[r²SCAN] lead sulfide (PbS) (space group #12): theoretical band gap Eg = 1.06 eV; vs expt.: PbS (Fm-3m): band gap 0.4 eV (298 K)
[r2SCAN+rVV10] MnCd2P2 (space group #12): theoretical band gap Eg = 0.00 eV
[r2SCAN+rVV10] Cs3Te (space group #121): theoretical band gap Eg = 0.00 eV
[r²SCAN] KNaTeO3 (space group P-3): theoretical band gap Eg = 3.79 eV
[HSE06] Cs3Tl(TeO3)2 (space group #8): theoretical band gap Eg = 3.33 eV
[HSE06] defect chalcopyrite cadmium aluminum selenide: theoretical band gap Eg = 3.09 eV; vs expt.: band gap 3.08 eV (13 K, optical energy gap)
[PBEsol] LiPtCu2 (space group P4/mmm): theoretical band gap Eg = 0.00 eV
[DD-RSH-CAM with spin-orbit coupling] Rb3BaSbTe (space group P-6m2): theoretical band gap Eg = 1.88 eV
[optB86b-vdW] defect chalcopyrite zinc indium selenide: theoretical band gap Eg = 0.88 eV; vs expt.: band gap 1.82 eV
[GW (G0W0 from r2SCAN)] CaGaAlAs2 (space group #160), start: r²SCAN: theoretical band gap Eg = 1.02 eV
[HSE06+D3] Ba2O(CN2) (space group #166): theoretical band gap Eg = 3.77 eV
[HSE06] K2LiGaF6 (space group #123): theoretical band gap Eg = 7.40 eV
[HSE06] Li2TlYO4 (space group #119): theoretical band gap Eg = 1.65 eV
[HSE06] spinel-type beryllium phosphorus nitride: theoretical band gap Eg = 5.14 eV
[r²SCAN] Ti2Cd (space group #139): theoretical band gap Eg = 0.00 eV
[HSE06] LiAlSb (space group #164): theoretical band gap Eg = 0.49 eV